| crystal | symmetry | case | functional | remark | result | measured |
|---|---|---|---|---|---|---|
| A15 Nb₃Ir | - | - | WC | - | N(E) within ~0.4 eV of EF 0.768 states/eV per atom | - |
| PdTeSe | P2₁/c, #14 | +1.6% uniaxial strain along [010], other dimensions held | r2SCAN+rVV10 | - | average distance from each atom to its closest neighbor 2.560 Å; d_min(Se–first shell) 2.388 Å; maximum first-shell bond length around selenium 2.948 Å | - |
| PtZn₂ | P3̄m1, #164 | - | PBEsol+SOC | - | volume 14.3 A^3/atom | - |
| Ga₆AlAs₇ | I4̄m2, #119 | - | evGW0@r2SCAN | - | calculated electronic band gap 1.61 eV | - |
| Ag4CuAl5 | P4/mmm | - | HSE06 | - | N(E) within ~0.2 eV of EF 0.301 states/eV per atom | - |
| Sc₆Ga₂O | Fm3̄m, #225 | - | r²SCAN | - | formation energy from the elements -1.05 eV atom⁻¹ | - |
| Sn5GeAs6 | Cm | - | r2SCAN+D3(BJ) | - | volume 27.2 A^3/atom | - |
| Na₃SbS₄ | P4̄3m, #215 | - | PBEsol | - | volume 28.5 A^3/atom | Na3SbS4 (P-421c): volume = 23.39 Å³/atom (diffraction) |
| SnPbGe₂Si₈ | P1, #1 | -1.2% biaxial strain in the (010) plane | r²SCAN | - | maximum first-shell bond length around germanium 2.680 Å; out-of-plane strain ε⊥ for the (010) orientation 0.692 % | - |
| chalcopyrite ZnSiAs₂ | I4̄2d, #122 | - | SevenNet-0 (machine-learned potential) | - | volume 22.5 A^3/atom | - |
| L21 TiCo₂Ge | - | on the lattice of TiCo2Si | MS2 | - | N(E) within ~0.2 eV of EF 0.213 states/eV per atom; average Fermi velocity 4.319 10⁵ m/s; degree of spin polarisation around EF 100 %; maximum local spin moment 1.086 μ_B | - |
| Ba₂AgAs | R3̄m, #166 | - | PBEsol | without LO-TO splitting | highest optical phonon frequency at Γ 128 cm⁻¹ | - |
| Li₂H₄O₂BrI | Pmm2, #25 | -1% uniaxial strain along [001] | LDA | - | E(ε) − E(0) 0.163 meV/atom; longitudinal stress in uniaxial tension (+) or compression (−) -0.404 GPa | - |
| alpha-PbO₂ | - | +1% uniaxial strain along [100] | r²SCAN | without LO-TO splitting | highest optical phonon frequency at Γ 620 cm⁻¹ | unstrained PbO2 (P42/mnm): highest zone-centre phonon = 653 cm⁻¹ (Raman) |
| Nb3Rh | Pm-3n | -0.75% biaxial strain in the (001) plane | r²SCAN | - | minimum optical phonon frequency ω_min at the Γ point (imaginary modes negative) 107.2 cm⁻¹ | - |
| Be₂CdSe₂Te | Cmc2₁, #36 | - | PET-MAD-S 1.6 (machine-learned potential) | - | formation energy from the elements -0.73 eV atom⁻¹ | - |